PET-MAD-S 1.6 (machine-learned potential) run on AuCu2SbS4 (I-42m), +1% uniaxial strain along [001] finished: lowest optical phonon at the zone centre (negative if imaginary) = -32.30 cm⁻¹
PET-OMat-S (machine-learned potential) run on tetragonal Ta2In (I4/mmm, No. 139) finished: volume = 19.3 Å³/atom
r2SCAN+SOC run on orthorhombic Ti4TaV3Mn2 (Amm2, No. 38), uniaxial strain ε = +3% along [100] finished: density of states within about 0.2 eV of the Fermi level = 1.268 states/eV per atom, energy relative to the unstrained cell = 6.499 meV/atom, uniaxial stress, positive in tension = 4.622 GPa
PBEsol run on Sr3BSbO3 (P63/mmc) finished: shear modulus (Hill average) = 37.48 GPa, Young's modulus (Hill average) = 92.15 GPa, elastic constant C11 = 126.5 GPa, elastic constant C12 = 37.55 GPa, elastic constant C13 = 27.74 GPa
MACE-MPA-0 (machine-learned potential) run on orthorhombic Cd2AlPO2 (Cmc21, No. 36) finished: elastic Debye temperature = 266.8 K
evGW0@r2SCAN run on trigonal InGa2AlSb4 (P3m1, No. 156) finished: calculated smallest direct gap = 0.733 eV
PET-MAD-S 1.6 (machine-learned potential) run on tetragonal CsRbTe (P4/nmm, No. 129) finished: volume = 55.5 Å³/atom
r2SCAN run on hexagonal ZnTe (P63/mmc, No. 194) finished: volume = 23.7 Å³/atom [observed: ZnTe (F-43m): volume 28.08 Å³/atom (diffraction)]
HSE06 run on tetragonal ZrNbSn2Sb2 (P4mm, No. 99) finished: lowest optical phonon at the zone centre (negative if imaginary) = 84.86 cm⁻¹
OFR2 run on rhombohedral Cs3Na3As2 (R-3m, No. 166) (remark: doubtful) finished: hole mass (harmonic mean over directions) = 1.691 m_e
HISS run on cubic Pd2AgAs (Fm-3m, No. 225) finished: lowest optical phonon at the zone centre (negative if imaginary) = 96.90 cm⁻¹
MACE-MPA-0 (machine-learned potential) run on trigonal BaSnWO6 (P312, No. 149) finished: lowest optical phonon at the zone centre (negative if imaginary) = 78.69 cm⁻¹
HSE06 run on trigonal MgLaPt2P2 (P-3m1, No. 164) finished: formation energy = -1.20 eV/atom
MACE-MPA-0 (machine-learned potential) run on MgHf2Zn (P4mm) finished: formation energy = -0.10 eV/atom
PBEsol run on tetragonal Zn2GeS4 (I-42m, No. 121) finished: volume = 20.7 Å³/atom
PBEsol run on orthorhombic ZrVWSi6 (Fmm2, No. 42) finished: elastic Debye temperature = 612.6 K
r2SCAN run on tetragonal K2MnCl5Br (I4mm, No. 107) finished: electron effective mass = 0.74 m_e
r2SCAN run on tetragonal Zn2ZrTi (P4mm, No. 99) finished: resistivity times mean free path, ρλ (in the basal plane) = 9.324 10⁻¹⁶ Ω m², resistivity times mean free path, ρλ (along c) = 27.31 10⁻¹⁶ Ω m²
HSE06 run on tetragonal Fr2CdH4 (I4/mmm, No. 139) finished: calculated band gap = 2.27 eV
PBEsol run on cubic YSn3As4 (Pm-3m, No. 221) (remark: doubtful) finished: density of states within about 0.4 eV of the Fermi level = 0.327 states/eV per atom
SCAN+rVV10 run on Ba2In2O5 (P4/mmm) finished: formation energy = -2.36 eV/atom
r2SCAN+D3(BJ)-ATM run on orthorhombic GeCu2O4 (Fddd, No. 70), -1% (110) biaxial strain finished: magnetic moment = 0.00 μB/atom
DD-r2SCANH+SOC run on trigonal Ba3Ga3Ge2SbO14 (P321, No. 150) finished: calculated band gap = 6.55 eV
HSE06+D3(BJ) run on monoclinic ZrSe3 (P21/m, No. 11), uniaxial strain ε = +1% along [010] finished: lowest optical phonon at the zone centre (negative if imaginary) = 49.53 cm⁻¹
HSEsol run on orthorhombic Al4GaP3Se3 (Pmm2, No. 25) finished: calculated band gap = 1.68 eV
r2SCAN run on L12 Pd3Au (Pm-3m, No. 221) (remark: doubtful) finished: mean Fermi velocity = 2.619 10⁵ m/s
vdW-DF-cx run on orthorhombic TaTiAu8 (Cmmm, No. 65) (remark: doubtful: it includes the strain energy of another functional's geometry) finished: formation energy = -0.14 eV/atom
HISS run on PtZn2Cu (Cmmm) finished: calculated band gap = 0.00 eV
LDA run on monoclinic Cu2CdSnSeTe3 (Cm, No. 8) finished: volume = 27.6 Å³/atom
PET-OMat-S (machine-learned potential) run on Sc2V2O7 (C2/m) finished: volume = 13.3 Å³/atom
MEAM (force field) run on zinc-blende AlN, -1% (001) biaxial strain finished: volume = 10.3 Å³/atom [observed: unstrained AlN (P63mc): volume 10.43 Å³/atom (diffraction)]
PET-OMAD-S (machine-learned potential) run on hexagonal LuAuGe (P63mc, No. 186), uniaxial strain ε = +2% along [1-100] finished: volume = 19.6 Å³/atom [observed: unstrained LuAuGe (P63mc): volume 19.68 Å³/atom (diffraction)]